Computed values

Calculations on Co2Sn2Ge (Cmcm) with r2SCAN (remark: the magnetic order is undecided) yield a max. atomic moment of 0.67 Bohr magnetons, a saturation magnetisation μ_0M_s of 0.00 T, a magnitude of the spin polarization at the Fermi level of 0.00 % and a ferromagnetic stabilization energy relative to the lowest competing magnetic order of -1 meV per magnetic atom. Calculations on natisite-type Li2O5SiV with r2SCAN+U yield a max. atomic moment of 0.71 Bohr magnetons, a saturation magnetisation μ_0M_s of 0.00 T and a ferromagnetic stabilization energy relative to the lowest competing magnetic order of -1 meV per magnetic atom. Experiment gives Li2O5SiV (P4/nmm) an ordered moment of 0.63 μB (for V, 1.44 K, neutron powder diffraction). With r2SCAN, we obtain for tetragonal AlIr2Mn2 (I4/mmm, #139) a max. atomic moment of 3.82 Bohr magnetons, a saturation magnetisation μ_0M_s of 0.00 T, a magnitude of the spin polarization at the Fermi level of 0.00 % and a ferromagnetic stabilization energy relative to the lowest competing magnetic order of -347 meV per magnetic atom. With r2SCAN, we obtain for tetragonal ErFe4P2 (P42/mnm, #136) (remark: 4f moments left out) a max. atomic moment of 2.68 Bohr magnetons, a saturation magnetisation μ_0M_s of 1.25 T, a magnitude of the spin polarization at the Fermi level of 66 % and a ferromagnetic stabilization energy relative to the lowest competing magnetic order of 42 meV per magnetic atom. With r2SCAN, we obtain for FeGa2Ge (P21/c) a max. atomic moment of 0.82 Bohr magnetons, a saturation magnetisation μ_0M_s of 0.00 T, a magnitude of the spin polarization at the Fermi level of 0.00 % and a ferromagnetic stabilization energy relative to the lowest competing magnetic order of -5.2 meV per magnetic atom. Calculations on monoclinic GeRuTi4 (P21/m, #11) with r2SCAN (remark: the magnetic order is undecided) yield a max. atomic moment of 0.25 Bohr magnetons, a saturation magnetisation μ_0M_s of 0.00 T, a magnitude of the spin polarization at the Fermi level of 0.00 % and a ferromagnetic stabilization energy relative to the lowest competing magnetic order of -3 meV per magnetic atom. With r2SCAN+U, we obtain for monoclinic Co2Fe6O20P3V (C2, #5) a max. atomic moment of 3.95 Bohr magnetons, a saturation magnetisation μ_0M_s of 0.00 T and a ferromagnetic stabilization energy relative to the lowest competing magnetic order of -66 meV per magnetic atom. With r2SCAN, we obtain for rhombohedral CaFeTe2 (R-3m, #166) a max. atomic moment of 3.47 Bohr magnetons, a saturation magnetisation μ_0M_s of 0.00 T and a ferromagnetic stabilization energy relative to the lowest competing magnetic order of -9.5 meV per magnetic atom.